- covellite CuS (space group P63/mmc): BLYP calculated energy band gap 0.0 eV
- TiNbC2 (space group R-3m), (10-10) surface, 3.6 Å film: GGA-PBE calculated energy band gap 0.0 eV
- S1 Se1 Sn1 (space group #12): HSE calculated energy band gap 1.5 eV [experiment: S1 Se1 Sn1 (alloy, P-3m1): band gap = 1.59 eV (nanostructure, diffuse reflectance)]
- Hg-In compound HgIn (space group #166): PBE+D4 calculated energy band gap 0.0 eV [experiment: band gap = 0 eV (a metal, no gap)]
- A-type Sc2O3 (0001) surface, thickness t = 16.6 Å: HSE calculated energy band gap 5.5 eV [experiment: bulk Sc2O3 (cubic, Ia-3): band gap = 6.0 eV]
- CuPt-ordered In0.5Al0.5P (space group #160): optB88-vdW calculated energy band gap 1.4 eV [experiment: In0.5Al0.5P (alloy, F-43m): smallest direct gap = 2.69 eV (film, 5 K)]
- Sr2MgWO6 (space group I4/m), (100) surface, 11.1 Å film: DFT-LDA calculated energy band gap 1.7 eV [experiment: bulk Sr2MgWO6 (I4/m): optical gap = 3.6 eV (onset of absorption, approximate)]
- S1 Se1 Ta1 (space group #160), atomically thin sheet, 1 layer thick: PBE+D3(BJ) calculated energy band gap 0.0 eV [experiment: bulk S1 Se1 Ta1 (phase not stated): band gap = 0 eV (a metal, no gap)]